Calculated properties

Task: estimate the r2SCAN+rVV10 result for CrWBr6 (space group P-31m).
Answer: formation enthalpy -0.7 eV atom⁻¹

Task: estimate the a test of r2SCAN+U's magnetic order (no splitting calculated) result for Mn2TiO6 (space group P42/mnm).
Answer: HSE06-calculated average altermagnetic (AM) splitting of opposite-spin bands 0.000 eV

Q: What does r2SCAN+rVV10 give for LiHo(CN2)2 (space group C2/c) (remark: 4f moments left out)?
A: The total magnetic moment per atom is 0.0 μ_B/atom.

Task: estimate the DFT (r2SCAN) result for Ra2YBiO6 (space group Fm-3m).
Answer: crystallographic density D_x 8.58 g/cm3, E_compound − E_competing phases -120 meV per atom and cohesive energy per atom 5.25 eV atom⁻¹

Q: What does DFT-PBE give for Zr2O3 (space group Pnma) (no spin)?
A: The computed band-gap energy is 0.0 eV.

Task: estimate the r2SCAN+U result for LiFeRuO4 (space group Cm).
Answer: site magnetic moment (max.) 3.90 Bohr magnetons, magnetization 0.32 T, absolute spin polarisation at the Fermi level 100 % and E(lowest non-FM order) − E(FM) -99 meV per magnetic atom

Task: estimate the DFT (r2SCAN) result for AgSrO2 (space group C2/m).
Answer: V/N 15 A^3/atom

Q: What does DFT-PBE give for Ba2ScTaS6 (space group P21/c)?
A: The V/N is 24 A^3/atom.

Task: estimate the DFT (r2SCAN) result for Ti2ReB3 (space group Cmcm).
Answer: formation enthalpy -0.9 eV atom⁻¹

Task: estimate the r2SCAN+U result for ordered W0.6Mo0.4F3 (space group R-3m).
Answer: V/N 18 A^3/atom

Q: What does DFT (r2SCAN) give for GdMg3Hg4 (space group Im-3m)?
A: The crystallographic density D_x is 9.59 g/cm3, the E_compound − E_competing phases is 64 meV per atom, the cohesive energy per atom is 1.67 eV atom⁻¹ and the density of states at the Fermi level is 0.42 per eV per atom.

Q: What does r2SCAN+rVV10 give for MnF2 (space group Pbcn)?
A: The V/N is 13 A^3/atom.
Measurements on MnF2 (P42/mnm) find a volume of 13.10 Å³/atom (diffraction).

Task: estimate the DFT (r2SCAN) result for KTaS3 (space group P6_3mc).
Answer: formation enthalpy -1.3 eV atom⁻¹

Q: What does r2SCAN+U give for BiCrO4 (space group P6_222)?
A: The formation enthalpy is -1.6 eV atom⁻¹.

Q: What does DFT-PBE give for FeBe3 (space group Pm-3m)?
A: The site magnetic moment (max.) is 1.58 Bohr magnetons, the magnetization is 0.54 T, the absolute spin polarisation at the Fermi level is 33 % and the E(lowest non-FM order) − E(FM) is 114 meV per magnetic atom.

Task: estimate the r2SCAN+U result for PbFeO2 (space group Imma).
Answer: site magnetic moment (max.) 3.41 Bohr magnetons, magnetization 0.00 T and E(lowest non-FM order) − E(FM) -59 meV per magnetic atom

Task: estimate the r2SCAN+U result for CoGeF6 (space group R-3).
Answer: formation enthalpy -2.6 eV atom⁻¹

Q: What does DFT-PBE give for USiTe3 (space group R-3)?
A: The site magnetic moment (max.) is 2.57 Bohr magnetons, the magnetization is 0.00 T, the absolute spin polarisation at the Fermi level is 0.0 % and the E(lowest non-FM order) − E(FM) is 0.0 meV per magnetic atom.

Task: estimate the DFT (r2SCAN) result for Na15U2P3 (space group P-3m1).
Answer: formation enthalpy -0.3 eV atom⁻¹

Q: What does hybrid DFT (HSE06) give for RbCuO (space group Cmcm)?
A: The formation enthalpy is -1.0 eV atom⁻¹.

Q: What does r2SCAN+U give for Ga4VO8 (space group C2/m) (remark: the magnetic order is undecided)?
A: The site magnetic moment (max.) is 0.82 Bohr magnetons, the magnetization is 0.08 T and the E(lowest non-FM order) − E(FM) is 0.0 meV per magnetic atom.

Q: What does r2SCAN+U give for CaCoF4 (space group I4_1/a)?
A: The site magnetic moment (max.) is 2.60 Bohr magnetons, the magnetization is 0.00 T and the E(lowest non-FM order) − E(FM) is -2 meV per magnetic atom.

Task: estimate the DFT-PBE result for Rh3Te4 (space group C2/m).
Answer: V/N 22 A^3/atom

Task: estimate the DFT (r2SCAN) result for Tl2RhF6 (space group I4/mmm).
Answer: V/N 17 A^3/atom